Q: What does DFT (PBE) give for ordered Ta0.5Nb0.5As0.5P0.5 (Cm, monoclinic) (-2.25% equibiaxial strain in (010))?
A: The lattice parameter a is 11.81 Å, the cell length b is 3.499 Å, the lattice constant c is 6.612 Å, the density is 9.618 g/cm3, the average nearest-neighbor distance is 2.539 Å and the shortest As nearest-neighbour distance is 2.592 Å.

Task: estimate the DFT (PBE) result for ScInN2 (R-3m).
Answer: B_0 178 GPa

Task: estimate the DFT-LDA result for rutile titania (P42/mnm, tetragonal).
Answer: C33 522.3 GPa, C44 123.9 GPa and isotropic Poisson ratio (VRH) 0.302
In the lab, TiO2 (P42/mnm) shows a C33 of 484 GPa (rutile, single crystal, 293 K), a C44 of 124.4 GPa (rutile, single crystal, 298 K, adiabatic) and a Poisson's ratio of 0.27 (rutile, isotropic average).

Task: estimate the DFT (PBEsol) result for 2H-silicon carbide (P63mc, hexagonal) (-1.5% equibiaxial strain in (0001)).
Answer: ε_zz (z normal to the (0001) plane) 0.326 %

Q: What does PET-OMat-S (machine-learned potential) give for MgZrIr6Si4 (P6/mmm, hexagonal) (remark: without LO-TO splitting)?
A: The highest phonon wavenumber at q = 0 (without LO–TO splitting) is 506 cm-1.

Q: What does MACE-MPA-0 (machine-learned potential) give for ScCu2InO4 (P2/m) (remark: without LO-TO splitting)?
A: The highest phonon wavenumber at q = 0 (without LO–TO splitting) is 620 cm-1.

Task: estimate the LAK result for ordered Si0.5Ge0.5O2 (Pnc2, orthorhombic) (remark: doubtful: it includes the strain energy of another functional's geometry).
Answer: ΔE_f -2.30 eV/atom

Task: estimate the r2SCAN meta-GGA result for a two-dimensional crystal of lead monoxide (PbO) (lattice parameters set to SnO values).
Answer: average nearest-neighbor distance 2.220 Å and geometric thickness (center to center of the outermost atoms) 2.702 Å

Q: What does LAK give for WO3 (Pm-3m)?
A: The E − E(P6/mmm) is -11.06 meV per atom.

Q: What does MACE-MPA-0 (machine-learned potential) give for NbMoW2S4Se4 (P-6m2, hexagonal) (remark: doubtful: it includes the strain energy of another functional's geometry)?
A: The ΔE_f is -0.71 eV/atom.

Q: What does PBE0@PBE give for K2CdSe2O6 (R-3m, rhombohedral)?
A: The theoretical bandgap energy is 6.13 eV.
In the lab, it shows a band gap of 4.77 eV (powder, UV-vis diffuse reflectance).

Task: estimate the DFT (PBE) result for CuInPI (I212121) (+3% shear strain between [010] and [001]) (remark: doubtful: the gap is so narrow that the bands may be inverted).
Answer: hole effective mass m_h* harmonically averaged over directions 0.168 m_0

Task: estimate the r2SCAN meta-GGA result for Si2GeO6 (C222, orthorhombic) (pressurized to 10 GPa).
Answer: average electron effective mass 0.55 m_0

Task: estimate the r²SCAN+D3(BJ) result for TaW2MoS8 (Pmm2) (+4.5% shear strain between [100] and [001]).
Answer: average nearest-neighbor distance 2.398 Å, shortest Ta nearest-neighbour distance 2.416 Å and longest Ta bond length in the first coordination shell 2.451 Å

Task: estimate the DFT (PBE) result for K2CuBiBr6 (Fm-3m, cubic) (pressurized to 4 GPa).
Answer: average electron effective mass 0.27 m_0

Task: estimate the WC result for MgCuBi (P4/nmm, tetragonal).
Answer: near-Fermi-level density of states (DOS, window half-width ≈ 0.2 eV) 0.195 states/eV per atom

Task: estimate the r²SCAN+D3(BJ) result for ordered Ta0.5Nb0.5Se0.5S0.5Te (P3m1, trigonal) (pressurized to 8 GPa).
Answer: volume strain ε_V -12.02 %

Q: What does vdW-DF-cx give for monoclinic hafnia (P21/c, monoclinic) (+3% equibiaxial strain in (001))?
A: The average electron effective mass is 1.37 m_0.

Task: estimate the vdW-DF-C09 result for CrMoS6 (P4/mmm, tetragonal) (pressurized to 4 GPa).
Answer: mean atomic volume 22.8 Å³ per atom

Task: estimate the GW (G0W0@PBEsol) result for La2WO6 (R-3, rhombohedral).
Answer: theoretical E_g (direct) 4.787 eV

Task: estimate the MACE-MPA-0+D3(BJ) (machine-learned potential) result for 1T-hafnium disulphide (P-3m1, trigonal) (remark: without LO-TO splitting).
Answer: highest phonon wavenumber at q = 0 (without LO–TO splitting) 334 cm-1
Measurements on HfS2 (P-3m1) find a highest zone-centre phonon of 338 cm⁻¹ (Raman at room temperature).

Q: What does DFT (PBE) give for zinc metavanadate (ZnV2O6) (C2, monoclinic) (under uniaxial strain of +1% in the [001] direction) (remark: doubtful)?
A: The hole effective mass m_h* harmonically averaged over directions is 2.969 m_0.

Q: What does DFT (PBE) give for TaTiSi4 (F222)?
A: The ΔE_f is -0.52 eV/atom.

Task: estimate the DFT (PBE) result for SnPtS2Se2 (Imm2).
Answer: mean atomic volume 24.7 Å³ per atom